First-principles data

ordered CsTe$_{0.5}$Se$_{1.5}$ (space group P2$_1$/c, no. 14) was studied in r2SCAN+rVV10, where its computed VBM–CBM gap equals 1.9 eV. Ag$_2$GeS$_2$Se (space group Cc, no. 9) was studied in HSE06, where its computed VBM–CBM gap equals 1.3 eV. La$_4$O$_{22}$Si$_4$Ti$_5$ (space group C2/m, no. 12) was studied in HSE06, where its computed VBM–CBM gap equals 0.6 eV. Within r2SCAN+rVV10, AgInTe$_3$Zn (space group Cc, no. 9) is found to have a computed VBM–CBM gap of 0.8 eV. Within an optimally tuned hybrid with spin-orbit coupling, SrTa$_2$O$_6$ (strontium metatantalate) (space group Pnma, no. 62) is found to have a computed VBM–CBM gap of 5.4 eV. When it is measured, the band gap is 4.4 eV (powder, diffuse-reflection absorption spectroscopy). Within r2SCANh, HgGaAlSe4 (space group I-4) is found to have a computed VBM–CBM gap of 2.1 eV. orthorhombic tin selenide (space group Pnma, no. 62) was studied in G0W0 with spin-orbit coupling, where its computed VBM–CBM gap equals 1.3 eV. As measured, it has a band gap of 0.9 eV (orthorhombic). Within r2SCAN+U, trirutile cobalt antimonate is found to have a computed VBM–CBM gap of 1.2 eV. When it is measured, the optical gap is 1.82 eV (powder, UV-visible spectroscopy). B$_2$BaO$_5$Zn (space group C2, no. 5) was studied in HSE06, where its computed VBM–CBM gap equals 5.5 eV. Within HSE06, CdMg$_2$Se$_3$ (space group Cc, no. 9) is found to have a computed VBM–CBM gap of 2.8 eV. orthorhombic perovskite strontium zirconate (space group Pnma, no. 62) was studied in HSE06, where its computed VBM–CBM gap equals 5.3 eV. ordered Mg$_{0.5}$Cd$_{0.5}$Se (space group P-4m2, no. 115) was studied in DD-r2SCANH with spin-orbit coupling, where its computed VBM–CBM gap equals 3.0 eV. O$_3$Sr (space group Aea2, no. 41) was studied in r2SCAN, where its computed VBM–CBM gap equals 2.8 eV. Ga$_4$MgMnSe$_8$ (space group P-4, no. 81) was studied in r2SCAN+rVV10, where its computed VBM–CBM gap equals 2.1 eV. Within G0W0 with spin-orbit coupling, Ba$_2$OTe (space group P4/nmm, no. 129) is found to have a computed VBM–CBM gap of 1.8 eV. When it is measured, the optical gap is 3.0 eV (approximate value). Within rev-vdW-DF2, La2O (space group P4/mmm) is found to have a computed VBM–CBM gap of 0.0 eV. Within HSE06, PbZn2O4 (space group Imma) is found to have a computed VBM–CBM gap of 1.8 eV. Within r2SCAN+rVV10, La$_2$O$_2$Sn (space group I4/mmm, no. 139) is found to have a computed VBM–CBM gap of 0.0 eV. O$_5$Pb$_3$Ti (space group P2$_1$, no. 4) was studied in HSEsol, where its computed VBM–CBM gap equals 3.4 eV. AsBrCd$_2$ (space group I-42d, no. 122) was studied in HSE06, where its computed VBM–CBM gap equals 1.4 eV. Al$_2$InP$_3$ (space group Cc, no. 9) was studied in HSE06, where its computed VBM–CBM gap equals 2.3 eV. Within HSE06, Li$_2$O$_9$Ti$_4$ (space group P-3c1, no. 165) is found to have a computed VBM–CBM gap of 4.7 eV. Ga$_2$MgTe$_4$ (space group I-4, no. 82) was studied in HSE06, where its computed VBM–CBM gap equals 2.2 eV. calcium ferrite-type strontium indate was studied in r2SCANh, where its computed VBM–CBM gap equals 3.4 eV. Measurements on it find a band gap of 3.67 eV (orthorhombic, powder, diffuse reflectance). double perovskite O$_6$SbScSr$_2$ (space group P2$_1$/c, no. 14) was studied in HSE06, where its computed VBM–CBM gap equals 5.7 eV. Within r2SCAN+rVV10, Ga$_2$Te$_5$ (digallium pentatelluride) (space group C2/m, no. 12) is found to have a computed VBM–CBM gap of 0.5 eV. In experiments on Ga2Te5 (I4/m), the smallest direct gap is 1.36 eV (film, optical absorption corrected for scattering). wurtz-stannite Cu$_2$MgS$_4$Si was studied in HSE06, where its computed VBM–CBM gap equals 3.1 eV. Measurements on Cu2MgS4Si (Pmn21) find a band gap of 3.2 eV (powder, UV/Vis/NIR diffuse reflectance). Ag$_2$LaSb$_2$ (space group Cmcm, no. 63) was studied in r2SCAN+rVV10, where its computed VBM–CBM gap equals 0.0 eV. monoclinic As2Se3 (space group P21/c) was studied in HSE06, where its computed VBM–CBM gap equals 2.0 eV. When As2Se3 (P21/c) is measured, the band gap is 1.85 eV. Within DD-r2SCANH with spin-orbit coupling, Br$_4$Ca (space group P-1, no. 2) is found to have a computed VBM–CBM gap of 3.7 eV. CFe$_3$Ga (space group R-3m, no. 166) was studied in r2SCAN, where its computed VBM–CBM gap equals 0.0 eV. Within HSE06, AsK$_2$S$_3$ (space group C2/m, no. 12) is found to have a computed VBM–CBM gap of 3.0 eV.